Simulation summary

| crystal | symmetry | system | functional | remark | theoretical smallest direct gap [eV] | expt. |
|---|---|---|---|---|---|---|
| CdHgZn3Se5(100) | Imm2 | 4.1 Å thin film | LDA | - | 1.768 | - |
| SnSe5 | C2/m | 2D slab, 2 monolayers | LDA | - | 0.841 | - |
| PdSnS | P213 | - | GW (G₀W₀@r²SCAN) | - | 0.904 | - |
| BaSrW2O8(100) | I-4m2 | 7.8 Å thin film | HSE06 | - | 6.367 | - |
| KBrF6 | R-3m | - | HSE06 | - | 5.283 | - |
| Tl2PdClBr3(010) | Amm2 | 15.2 Å thin film | mBEEF | - | 1.675 | - |
| CaAuSb | P63mc | (10-10) surface, 16.1 Å film | HSE06 | - | 0.450 | - |
| Hf2TiSnS8 | C2/m | 2D slab, 2 monolayers | HSE06+D3(BJ) | - | 1.613 | - |
| SnTaO3 | C2 | - | r²SCAN+D3(BJ)-ATM | doubtful: the gap is so narrow that the bands may be crossed or inverted | 0.134 | - |
| Rb2GeClBr3(100) | Immm | 12.9 Å thin film | LDA | - | 1.523 | - |
| ordered Hg0.5Zn0.5Se(010) | Cm | 4.1 Å thin film | SG4 | - | 1.687 | - |
| BaZnSi(11-20) | P63/mmc | 4.3 Å thin film | BEEF-vdW | - | 0.434 | - |
| CaSe2O5 | C2/c | (001) surface, 13.4 Å film | r2SCAN | - | 3.757 | - |
| SrZnO2(100) | Pnma | 8.7 Å thin film | HSE03 | doubtful: the cells may differ in a second way, such as a distortion that only some of them made, so their differences needn't come from the stated change | 2.552 | SrZnO2 (Pnma): band gap = 3.95 eV (nanostructure, optical absorption edge) |
| SnZnTe2 | P63mc | - | evGW0@PBEsol | - | 0.686 | - |
| ordered Hf0.75Zr0.25S2 | R-3m | 2D slab, 2 monolayers | r²SCAN+rVV10 | - | 1.450 | - |
| alpha-UO3(10-10) | P-3m1 | 13.0 Å thin film | HSE06 | - | 3.201 | bulk UO3 (P21): band gap = 2.17 eV (experimental value quoted from Idriss) |
| Cs2CaI4 | I4/mmm | (100) surface, 15.1 Å film | r²SCAN+D3(BJ) | - | 4.288 | - |
| GaAl4P4As | Cm | (010) surface, 7.8 Å film | r²SCAN+D4 | - | 1.843 | - |
| Hf3Zr2S2Se8 | Cm | 2D slab, thickness 1 layer | LDA | - | 0.645 | - |
| LiTlHgTe2(110) | C2/m | 8.6 Å thin film | r²SCAN+SOC | - | 1.496 | - |
| AgCuAl2Te4(100) | I-42m | 12.1 Å thin film | HSEsol | - | 1.390 | - |
| GeO2(100) | Pnma | 9.7 Å thin film | HSE12 | - | 5.232 | bulk GeO2 (rutile, P42/mnm): band gap = 4.68 eV (10 K, optical absorption) |
| ordered InP0.75As0.25(11-20) | P3m1 | 6.3 Å thin film | PBEsol+D3(BJ) | - | 1.274 | - |